Crystal	Symmetry	Case	Method	Remark	Computed bandgap [eV]	lab value
monoclinic KNaAg2(CO3)2	Cm	-	PBEsol	-	1.51	-
PmPd6Bi	Fm-3m	-	r2SCAN	4f levels left out	0.00	-
tetragonal Hf4Ti2SbAs2	I-4m2	-	r2SCAN	-	0.00	-
monoclinic metaboric acid (HBO2)	Pc	-	r2SCAN+rVV10	-	7.62	-
tetragonal SrCu2O2	I41/amd	-	r2SCAN	-	2.12	band gap 3.2 eV (p-type)
BaAc2SeF6	P-3m1	-	r2SCANh	-	4.63	-
monoclinic Ra2P2S6	P21/c	-	r2SCAN+rVV10	-	3.45	-
orthorhombic LiEuAs	Pnma	-	r2SCAN	-	0.00	-
hexagonal SrAgP	P-6m2	-	HSE06	-	0.00	-
orthorhombic Sr2AlH4(BH4)2Cl	C2221	-	r2SCAN	-	4.74	-
monoclinic KY2InS4	C2/m	-	HSEsol	-	2.16	-
tetragonal Na2Ti2As2O	I4/mmm	-	HSE06	-	0.38	-
cubic ordered In0.75Ga0.25P	P-43m	-	HSE06	-	1.58	In0.75Ga0.25P (P63mc): band gap 1.6 eV (nanostructure, 10 K, photoluminescence assigned to band-to-band emission)
rhombohedral zinc molybdenum oxide (ZnMoO4)	R-3	-	HSE06	-	4.88	ZnMoO4 (P2/c): optical gap 3.17 eV (at an unstated temperature, by optical absorption, on a powder of microcrystals)
orthorhombic Li3CaF5	Cmcm	-	HSE06	-	9.43	-
orthorhombic BaFe2O3	Imm2	-	r2SCAN+U	-	1.84	-
monoclinic Ba3P14	C2	-	an optimally tuned hybrid with spin-orbit coupling	-	2.35	-
hexagonal Mg3O(CO3)2	P-62m	-	HSEsol	-	3.59	-
LaRhS3	Pnma	-	HSE06	-	1.24	-
orthorhombic Bi2S11	Pmn21	-	DD-r2SCANH with spin-orbit coupling	-	2.25	-
Ca3Al2O6	I4/mmm	-	HSE06	-	4.21	-
Ruddlesden–Popper Cs2PbI2Cl2	-	-	DD-RSH-CAM with spin-orbit coupling	-	3.24	band gap 3.04 eV (Ruddlesden-Popper, direct)
B2O3	P32	-	HSE06	-	10.54	B2O3 (amorphous): optical gap 7.2 eV (UV absorption edge)
orthorhombic chromium(IV) fluoride (CrF4)	Fdd2	-	r2SCAN+rVV10	-	0.50	-
orthorhombic ordered Mg0.5Cd0.5	Pmma	-	r2SCANh	-	0.00	-
monoclinic LiAgF4	P21/c	-	r2SCAN+rVV10	-	1.61	-
Ba3Al4Si2	Cmcm	no spin	r2SCAN	-	0.00	-
Na3Fe2O6	P1	-	r2SCAN	-	0.62	-
orthorhombic Na2Ba4W2O11	Amm2	-	HSE06	-	4.85	-
LiZnPS4	P-42c	-	HSE06	-	3.72	LiZnPS4 (I-4): optical gap 3.38 eV (at an unstated temperature)
orthorhombic LiLaSiS4	Ama2	-	HSEsol	-	3.50	band gap 3.71 eV
Hf2Ta2TeSe	Pmma	-	PBE	-	0.00	-